1. Pb2SeBr2 [R-3m], [1-100] axis strained uniaxially by -2.4%: r2SCAN+rVV10 V/N 32.4 Å³ per atom
2. SnSi5C6 [R3], [0001] axis strained uniaxially by -3%: PET-OMAD-S (machine-learned potential) V/N 10.9 Å³ per atom
3. Ag2Zn3Pd4 [Immm]: PET-MAD-S 1.6 (machine-learned potential) V/N 14.9 Å³ per atom
4. C15 Co2Ta: EAM (force field) V/N 13.0 Å³ per atom; vs measured: volume 12.59 Å³/atom (diffraction)
5. InCuTiCl6 [P312], +0.75% biaxial strain in the (0001) plane: PET-OMAD-S (machine-learned potential) V/N 25.3 Å³ per atom
6. SnScN2 [P4/mmm]: PET-OMAD-S (machine-learned potential) V/N 12.4 Å³ per atom
7. Ga2Co4MnV [R3m], R3m atomic arrangement with 25% mixed pairs: PBEsol V/N 11.4 Å³ per atom
8. Ag3PSe4 [Pmn21]: AM05 V/N 23.6 Å³ per atom
9. Cr4CP3 [C2]: PBEsol V/N 10.7 Å³ per atom
10. Ga4CaO7 [C2/c], [100] axis strained uniaxially by +2.4%: GFN1-xTB (tight binding) V/N 13.4 Å³ per atom; vs measured: unstrained Ga4CaO7 (C2/c): volume 13.36 Å³/atom (diffraction)
11. Ti2Ba3O7 [Imm2]: PET-MAD-S 1.6+D3(BJ) (machine-learned potential) V/N 14.1 Å³ per atom
12. ordered ScTe0.5Se0.5 [R3m], R3m atomic arrangement with 55% mixed pairs: SevenNet-l3i5 (machine-learned potential) V/N 23.1 Å³ per atom